Calculated properties

Q: What does PET-MAD-S 1.6 (machine-learned potential) give for LiGaS2 (P3m1)?
A: The K0 is 43 GPa.

Task: estimate the optB88-vdW result for InGaPSb (R3m).
Answer: K0 51 GPa

Q: What does PET-MAD-S 1.6+D3(BJ) (machine-learned potential) give for Sn4S5Se3 (P3m1)?
A: The K0 is 38 GPa.

Task: estimate the PET-MAD-S 1.6 (machine-learned potential) result for rock-salt lanthanum monoselenide.
Answer: K0 77 GPa
Measurements on it find a bulk modulus of 74 GPa.

Task: estimate the SevenNet-l3i5 (machine-learned potential) result for La4N2Se3 (Pnnm).
Answer: K0 61 GPa

Q: What does PET-OMat-S (machine-learned potential) give for antifluorite dimagnesium stannide?
A: The K0 is 38 GPa.
When Mg2Sn (Fm-3m) is measured, the bulk modulus is 41.3 GPa (single crystal, from measured single-crystal elastic constants).

Task: estimate the DFT-LDA result for Na3Sb (trisodium antimonide) (P6_3/mmc) (on the lattice of Na3As).
Answer: K0 43 GPa

Task: estimate the r2SCAN meta-GGA result for LiAgCl2 (Pmn2_1).
Answer: K0 26 GPa

Q: What does MACE-MPA-0 (machine-learned potential) give for ScCu4In3O8 (C2/m)?
A: The K0 is 113 GPa.

Task: estimate the SevenNet-l3i5 (machine-learned potential) result for LiAg2Tl (I4/mmm).
Answer: K0 53 GPa

Task: estimate the PET-OMat-S+D3(BJ) (machine-learned potential) result for ordered ZnS0.25Se0.5Te0.25 (Pm).
Answer: K0 61 GPa

Task: estimate the PET-OMat-S (machine-learned potential) result for Pb2CGe (P3m1).
Answer: K0 45 GPa

Task: estimate the DFT (PBEsol) result for V2WTi (Fm-3m) (on the lattice of V2WMo).
Answer: K0 217 GPa

Task: estimate the PET-OMAD-S (machine-learned potential) result for ordered Ba0.5Sr0.5BiSb (Cm).
Answer: K0 30 GPa

Q: What does MACE-MPA-0 (machine-learned potential) give for rock-salt scandium(III) nitride?
A: The K0 is 191 GPa.
Experimentally, ScN (Fm-3m) has a bulk modulus of 221 GPa (powder, synchrotron XRD in a diamond anvil cell to 53.9 GPa).

Task: estimate the PET-MAD-S 1.6 (machine-learned potential) result for Al3AsSb2 (I-4m2).
Answer: K0 55 GPa

Q: What does PET-MAD-S 1.6 (machine-learned potential) give for KSn2AsBr2 (P-6m2)?
A: The K0 is 31 GPa.

Q: What does PET-OMat-S (machine-learned potential) give for MnPtNi6 (Fm-3m)?
A: The K0 is 199 GPa.

Q: What does DFT (PBE) give for delta-titanium(III) nitride?
A: The K0 is 276 GPa.
When TiN (Fm-3m) is measured, the bulk modulus is 318 GPa (rock-salt).

Q: What does PBE+D3(BJ) give for LiTi3S6 (P-3m1)?
A: The K0 is 54 GPa.

Task: estimate the MACE-MPA-0 (machine-learned potential) result for MoSn3S8 (R-3m).
Answer: K0 34 GPa

Q: What does DFT-LDA give for Ti (titanium) (Fm-3m)?
A: The K0 is 124 GPa.
Experimentally, Ti (hcp, P63/mmc) has a bulk modulus of 107 GPa (polycrystal).

Task: estimate the MACE-MPA-0 (machine-learned potential) result for TaW (Pm-3m).
Answer: K0 294 GPa

Task: estimate the DFT-LDA result for NaAg3Li4S4 (P-43m).
Answer: K0 60 GPa